First-principles data

formula  symmetry  case  theory  remark  result  experimental value
Sr4GeS5  I4  under an applied pressure of 2 GPa  GGA-PBEsol  without LO-TO splitting  top optical phonon 249 cm-1  -
AuNiIn  F-43m  -  HSE  -  volume 19.3 Å³/atom  -
Ga4GeO4  I-4  -  DD-PBE0+SOC  -  calculated smallest direct gap 2.268 eV  -
Sc3AgGa2  P4/mmm  -  HSE  -  energy of formation -0.53 eV/atom  -
MgCd3SeTe3  Amm2  -  DFT-LDA  doubtful  mean electronic relative permittivity 8.106; long-wavelength refractive index (mean over directions) 2.847  -
CuAl6Si2  P-62m  -  MACE-MPA-0 (machine-learned potential)  -  elastic constant C44 20.64 GPa; Poisson's ratio (Hill average) 0.378; longitudinal speed of sound in a polycrystal 6.026 km/s; transverse speed of sound in a polycrystal 2.669 km/s; elastic Debye temperature 357.3 K  -
CsNO2  Amm2  -  LAK  doubtful  mean electron mass 2.39 m_e  -
KLiSnS2  C2/m  -  optB88-vdW  -  mean electron mass 0.31 m_e  -
KIrO2  P63/mmc  -  r²SCAN  -  calculated band gap 2.04 eV  -
Zr3CN2  Immm  -  PET-OMat-S (machine-learned potential)  -  shear modulus (Hill average) 149.0 GPa; Young's modulus (Hill average) 368.5 GPa; Poisson's ratio (Hill average) 0.236; longitudinal speed of sound in a polycrystal 7.867 km/s; transverse speed of sound in a polycrystal 4.623 km/s; elastic Debye temperature 658.2 K  -
NbRu2Ga  Fm-3m  on the lattice of VRu2Ga  GGA-PBEsol  without LO-TO splitting  top optical phonon 278 cm-1  -
MgZr2Au  P4mm  -  MS-B86bl  -  calculated band gap 0.00 eV  -
Li2CdSiSe2Te2  C2  -  r²SCAN  -  static permittivity 8.7  -
La2AlTe  Cmcm  -  PET-MAD-S 1.6 (machine-learned potential)  -  lowest optical phonon at the zone centre (negative if imaginary) 36.07 cm⁻¹  -
Pb2CdSn3Se6  C2/m  -  MN15-L  -  calculated smallest direct gap 0.523 eV  -
SrAgLaIn  P4mm  -  LAK  doubtful  mean Fermi velocity 3.060 10⁵ m/s  -
3R-MoSe2  R3m  -  GFN1-xTB (tight binding)  doubtful: it relaxed to a cell whose proportions differ from the given one's by over 8%; without LO-TO splitting  top optical phonon 290 cm-1  MoSe2 (monolayer, P63/mmc): highest zone-centre phonon = 355.1 cm⁻¹ (monolayer, 4 K, near-resonant Raman)
WNiCuAl  F-43m  -  MS2  -  calculated band gap 0.00 eV  -
TaP2  Immm  -  GGA-PBEsol  doubtful  phonon-limited resistivity at 300 K 44.3 μΩ cm  -
RaAlO6I  P312  -  r²SCAN  without LO-TO splitting  top optical phonon 720 cm-1  -
HfTaAg  P4/nmm  -  MACE-MPA-0 (machine-learned potential)  -  volume 19.1 Å³/atom  -
ordered Cd0.6Zn0.4Se0.4S0.4Te0.2  Imm2  -  optB88-vdW  doubtful: it includes the strain energy of another functional's geometry  energy of mixing from Cd3Zn2Se4Te and Cd3Zn2S4Te in the Imm2 structure -0.765 meV/atom  -
HfWRuC  P-6m2  -  GGA-PBEsol  -  bulk modulus 265 GPa  -
MgRuGa  Pmmm  +1.6% biaxial strain in the (100) plane  HISS  -  calculated band gap 0.00 eV  -
SrPdTe  P-6m2  -  PET-MAD-S 1.6 (machine-learned potential)  -  volume 26.8 Å³/atom  -
ordered AlP0.4As0.6  I-4m2  -  r²SCAN-L  -  hole mass (harmonic mean over directions) 0.344 m_e  -
Cd5SnS4Se2  P-3m1  -  PET-OMAD-S (machine-learned potential)  without LO-TO splitting  top optical phonon 243 cm-1  -
Sr2Al3Zn  R-3m  -  GGA-PBEsol  doubtful  resistivity times mean free path, ρλ (in the basal plane) 11.34 10⁻¹⁶ Ω m²  -
SrCaZnN2  I4mm  -  r²SCAN  -  volume 17.6 Å³/atom  -
rhombohedral molybdenum(IV) sulfide  -  under an applied pressure of 1 GPa  r²SCAN+D3(BJ)  without LO-TO splitting  top optical phonon 473 cm-1  MoS2 (P63/mmc) at ambient pressure: highest zone-centre phonon = 470 cm⁻¹ (300 K, infrared reflectivity)
ordered Zn0.5Cd0.5S0.5Se0.5  Cm  +1% (001) biaxial strain, out-of-plane dimension fixed  HSE  -  calculated band gap 2.09 eV  Zn0.5Cd0.5S0.5Se0.5 (wurtzite, P63mc): band gap = 2.43 eV (film, 300 K, optical transmission)
Ca2Au2AsP  Cm  -  HSE  -  volume 22.0 Å³/atom  -